Q: What does HSE06 give for a 2D sheet of Sb2Te3 (antimony telluride) in R-3m, rhombohedral (1 layer)?
A: The calculated Eg is 1.03 eV.
Measurements on bulk Sb2Te3 (R-3m) find a band gap of 0.3 eV (300 K).

Q: What does PBEsol give for TiGa3O6 in R3?
A: The cell volume per atom is 10.0 Å^3/atom.

Q: What does PBEsol give for a (11-20) slab of SnCSi6 in R3m, rhombohedral (11.2 Å film)?
A: The vacuum work function is 4.24 eV.

Q: What does PET-OMat-S+D3(BJ) (machine-learned potential) give for ZrPtSi in F-43m?
A: The cell volume per atom is 18.6 Å^3/atom.
As measured, ZrPtSi (Pnma) has a volume of 16.17 Å³/atom (295 K, diffraction).

Task: estimate the GFN1-xTB (tight binding) result for GaAl2As3 in Immm, orthorhombic.
Answer: K0 81 GPa

Task: estimate the rev-vdW-DF2 result for TaNb2CN2 in P3m1.
Answer: electronic density of states near the Fermi level (within about 0.4 eV) 0.390 states/eV per atom

Q: What does PBE+D3(BJ) give for BiTeCl (bismuth tellurochloride) in P63mc, hexagonal (under +1.6% of biaxial strain in the (0001) plane (on the ordered crystal's own axes))?
A: The a is 4.310 Å and the cell parameter along the c axis is 12.23 Å.
Measurements on unstrained BiTeCl (P63mc) find a = 4.241 Å.

Q: What does PBEsol give for a (001) slab of Ta2NbC3 in I4/mmm, tetragonal (6.7 Å film) (remark: doubtful: it includes the strain energy of another functional's geometry)?
A: The surface energy per unit area is 1.88 J m-2.

Task: estimate the r²SCAN+D3(BJ) result for rock-salt LaP in Fm-3m (remark: doubtful: the gap is so narrow that the bands may be crossed or inverted).
Answer: calculated smallest direct gap 0.312 eV

Task: estimate the PBE+rVV10L result for a sheet of beta-GaSe in P63/mmc (1 layer).
Answer: conduction band minimum below the vacuum level 3.86 eV
Measurements on GaSe (phase not stated) find an electron affinity of 3.35 eV.

Task: estimate the r2SCAN result for O at the N position (O_N) in VN (vanadium nitride) in P63/mmc, hexagonal (12.5% O).
Answer: a 2.754 Å, cell parameter along the c axis 5.196 Å, average distance from the dopant site to its 6 nearest neighbors 2.083 Å and relative change in mean atomic volume 0.461 %

Task: estimate the LDA result for the (001) surface of TiGeSi in C2/c (8.7 Å film) (remark: doubtful: it includes the strain energy of another functional's geometry).
Answer: surface energy per unit area 2.06 J m-2

Q: What does rev-vdW-DF2 give for a 2D sheet of PbSnO2 in P4mm, tetragonal (3 layers) (remark: doubtful: the gap is so narrow that the bands may be crossed or inverted)?
A: The calculated Eg is 0.04 eV.

Task: estimate the PBE0@PBE result for AlGaO3 in R3c, rhombohedral.
Answer: calculated largest energy gap near the Fermi level 6.569 eV and calculated E_LUMO − E_HOMO 6.569 eV
Experimentally, AlGaO3 (alloy, R-3c) has a band gap of 6.45 eV (film, XPS energy-loss onset).

Task: estimate the PW91 result for a (100) slab of VCoAg in Imm2, orthorhombic (4.4 Å film) (remark: doubtful).
Answer: vacuum work function 4.06 eV

Task: estimate the PBE result for a (001) slab of germanium-III (5.3 Å film, hydrogen-capped).
Answer: conduction band minimum below the vacuum level 3.44 eV